When PrOs<sub>4</sub>B<sub>4</sub> (praseodymium osmium boride) (P4<sub>2</sub>/nmc) is calculated with GGA-PBE, the E<sub>f</sub> is -0.2 eV atom⁻¹.
Experimentally, FeVO4 (phase not stated) has a density of 3.65 g/cm³ (crystalline phase). We ran GGA-PBE on iron vanadate (Cmcm) and found that its crystallographic density D<sub>x</sub> is 3.84 g/cm^3 and its cohesive energy is 5.66 eV atom⁻¹.
Experiment gives MoN (P63mc) a shear modulus of 190 GPa (ultrasonic sound velocities). We ran r²SCAN on WC-type molybdenum mononitride and found that its shear elastic modulus is 180 GPa and its modulus of elasticity is 465 GPa.
When K2PbS3 (Cmc21) is calculated with r2SCAN+rVV10, the crystallographic density D<sub>x</sub> is 3.52 g/cm^3 and the cohesive energy is 3.22 eV atom⁻¹.
We ran HSE on Lu<sub>2</sub>Zr<sub>3</sub>O<sub>9</sub> (lutetium zirconium oxide) (P1) and found that its theoretical band gap is 5.8 eV.
When the Pa-Ag compound PaAg<sub>2</sub> (R-3m) is calculated with r2SCAN+rVV10, the atomic volume is 20 Å^3/atom.
We ran r²SCAN on the Sr-In compound SrIn<sub>4</sub> (C2/m) and found that its atomic volume is 28 Å^3/atom.
We ran r2SCAN+rVV10 on monoclinic RbKCuBr4 (P2_1, no. 4) and found that its crystallographic density D<sub>x</sub> is 3.72 g/cm^3, its energy relative to the most stable decomposition products is 49 meV/atom and its cohesive energy is 2.97 eV atom⁻¹.
When AgPb<sub>4</sub>O<sub>4</sub>Cl (P4/n) is calculated with r2SCAN+rVV10, the valence-band-edge weight projected onto oxygen p orbitals is 57 %.
When VFe2Co (Fm-3m) is calculated with GGA-PBE, the crystallographic density D<sub>x</sub> is 7.85 g/cm^3, the cohesive energy is 5.14 eV atom⁻¹ and the Fermi-level density of states is 1.39 per eV per atom.
We ran HSE on Mg<sub>2</sub>TaN<sub>3</sub> (magnesium tantalum nitride) (Cmc2<sub>1</sub>) and found that its net spin moment is 0.0 Bohr magnetons per atom.
When HgZrF6 (I4122) is calculated with r²SCAN, the E<sub>f</sub> is -3.1 eV atom⁻¹.
When MoBrCl<sub>2</sub> (R-3c) is calculated with r2SCAN+U+rVV10, the atomic volume is 27 Å^3/atom.
When SrRu2O6 (P-31m) is calculated with r²SCAN, the crystallographic density D<sub>x</sub> is 5.17 g/cm^3 and the cohesive energy is 5.16 eV atom⁻¹.
When β-KSbP<sub>2</sub>Se<sub>6</sub> is calculated with GGA-PBE, the theoretical minimum direct band gap is 1.85 eV.
When FeAl2O4 (spinel, Fd-3m) is measured, the density is 4.256 g/cm³ (X-ray). When iron aluminate (I4<sub>1</sub>/amd) is calculated with r²SCAN, the crystallographic density D<sub>x</sub> is 4.29 g/cm^3, the energy relative to the most stable decomposition products is 52 meV/atom and the cohesive energy is 6.04 eV atom⁻¹.
In the lab, Rb2KVF6 (Fm-3m) shows a volume of 17.36 Å³/atom (diffraction). When cubic elpasolite Rb<sub>2</sub>KVF<sub>6</sub> is calculated with r2SCAN+U, the atomic volume is 17 Å^3/atom.
We ran GGA-PBE on RbMoF<sub>6</sub> (rubidium molybdenum fluoride) (P4<sub>2</sub>/mcm) and found that its net spin moment is 0.0 Bohr magnetons per atom.
When Ca4Ni2RuC5 (C2/m) is calculated with r²SCAN (remark: the magnetic order is undecided), the highest magnetic moment on any atom is 0.14 Bohr magnetons, the saturation magnetic polarisation J<sub>s</sub> is 0.02 T and the absolute value of the spin polarization at E<sub>F</sub> is 11 %.
We ran r²SCAN on YRhTe (yttrium rhodium telluride) (Pnma) and found that its atomic volume is 21 Å^3/atom.
When Na<sub>2</sub>TiTeO<sub>6</sub> (R3) is calculated with HSE, the theoretical minimum direct band gap is 4.54 eV.
When CsZnAs (cesium zinc arsenide) (P4/nmm) is calculated with r2SCAN+rVV10, the atomic volume is 28 Å^3/atom.
We ran HSE on BaSmMn2O5 (P4/nmm) and found that its atomic volume is 13 Å^3/atom.
When Cs3NaSn4 (Cmcm) is calculated with GGA-PBE, the crystallographic density D<sub>x</sub> is 4.16 g/cm^3, the energy relative to the most stable decomposition products is -12 meV/atom and the cohesive energy is 2.30 eV atom⁻¹.